Calculated properties

We ran DFT-LDA on the calcium oxide CaO in #186 and found that its atomic volume is 15.4 Å³/atom. Experimentally, CaO (Fm-3m) has a volume of 13.92 Å³/atom (300 K, diffraction).

When the magnesium zinc oxide Mg3ZnO4 in #44 (P = 12 GPa) is calculated with PET-OMat-S (machine-learned potential), the atomic volume is 10.6 Å³/atom.

When 2H-BaNiO3 ((0001) plane strained biaxially by +1%) is calculated with rev-vdW-DF2, the atomic volume is 13.7 Å³/atom. As measured, unstrained BaNiO3 (P63/mmc) has a volume of 13.20 Å³/atom (diffraction).

We ran DFT (PBEsol) on MgPbPAs in #24 and found that its atomic volume is 27.5 Å³/atom.

We ran DFT (PBEsol) on LaTe2 in C2/m (+0.75% uniaxial strain along [100]) and found that its atomic volume is 35.6 Å³/atom. Measurements on unstrained LaTe2 (P4/nmm) find a volume of 31.74 Å³/atom (diffraction).

When Sn3As2SeS5 in #1 ((010) plane strained biaxially by +1%) is calculated with DFT (PBEsol), the atomic volume is 25.1 Å³/atom.

We ran DFT (PBEsol) on Ga4P3Sb in #38 and found that its atomic volume is 22.1 Å³/atom.

We ran DFT (PBEsol) on the nickel nitride Ni4N in #221 ((001) plane strained biaxially by -0.8%) and found that its atomic volume is 9.8 Å³/atom.